ZrPt2Ni in I4/mmm
functional: PBEsol
cell volume per atom: 15 Å³ per atom

C14H4S12 in P21, -1.6% uniaxial strain along [100]
functional: PET-MAD-S 1.6+D3(BJ) (machine-learned potential)
cell volume per atom: 16 Å³ per atom
experiment: unstrained C14H4S12 (P21): volume = 16.21 Å³/atom (210 K, diffraction)

C11H6ClO3P in P-1, 3 GPa
functional: PET-MAD-S 1.6+D3(BJ) (machine-learned potential)
cell volume per atom: 10 Å³ per atom
experiment: C11H6ClO3P (P-1) at ambient pressure: volume = 11.48 Å³/atom (143 K, diffraction)

CGe13Si2 in P3m1, +2% biaxial strain in the (0001) plane
functional: GFN1-xTB (tight binding)
cell volume per atom: 23 Å³ per atom

ZrTi2N in Cmmm
functional: WC
cell volume per atom: 15 Å³ per atom

wurtzite magnesium telluride
functional: MS0
cell volume per atom: 34 Å³ per atom
experiment: volume = 33.00 Å³/atom (diffraction)

LaCuF4 in P4/mmm
functional: PET-MAD-S 1.6 (machine-learned potential)
cell volume per atom: 14 Å³ per atom

InNbPt2 in P4/mmm
functional: PET-OMAD-S (machine-learned potential)
cell volume per atom: 17 Å³ per atom

dinickel boride in I4/mcm, ε_[001] = -0.5%, uniaxial
functional: AM05
cell volume per atom: 8 Å³ per atom
experiment: unstrained Ni2B (I4/mcm): volume = 8.82 Å³/atom (diffraction)

YGe2TaO8 in I-4m2, +1.5% uniaxial strain along [001]
functional: LAK
cell volume per atom: 12 Å³ per atom

Sc4Pt3In in R-3m
functional: PBEsol
cell volume per atom: 18 Å³ per atom

Ca2Ti2O5 in P4/mmm
functional: HSE06
cell volume per atom: 12 Å³ per atom

Cs6TeSO8F2 in F-43m, (111) plane strained biaxially by +1.5%
functional: PET-OMAD-S (machine-learned potential)
cell volume per atom: 25 Å³ per atom

CH4N2O in Pnma, 4 GPa
functional: CHGNet 0.3.0+D3(BJ) (machine-learned potential)
cell volume per atom: 7 Å³ per atom

Mo3VSe3Te5 in P3m1, 3 GPa
functional: r2SCAN+rVV10
cell volume per atom: 22 Å³ per atom

Rb3RhClF5 in Cm
functional: PET-MAD-S 1.6 (machine-learned potential)
cell volume per atom: 23 Å³ per atom

C6H5ClN2O2 in Pc, 1.5 GPa
functional: r2SCAN+D3(BJ)
cell volume per atom: 10 Å³ per atom
experiment: C6H5ClN2O2 (Pc) at ambient pressure: volume = 11.31 Å³/atom (293 K, diffraction)

TaRu3O8 in C2/m, 5 GPa
functional: MACE-MPA-0 (machine-learned potential)
cell volume per atom: 11 Å³ per atom

Y4HfRh5 in P4/mmm, ε_[001] = +0.5%, uniaxial
functional: r²SCAN
cell volume per atom: 19 Å³ per atom

MoNb2Se3Te3 in P3m1
functional: rev-vdW-DF2
cell volume per atom: 24 Å³ per atom

SrBa2Te3 in P-3m1
functional: HSE06
cell volume per atom: 41 Å³ per atom

PbCd4Se5 in I-4
functional: PBEsol
cell volume per atom: 30 Å³ per atom

InB3N4 in Cm
functional: r2SCAN+rVV10
cell volume per atom: 10 Å³ per atom

Ag4Ru5 in I4/mmm
functional: r²SCAN
cell volume per atom: 15 Å³ per atom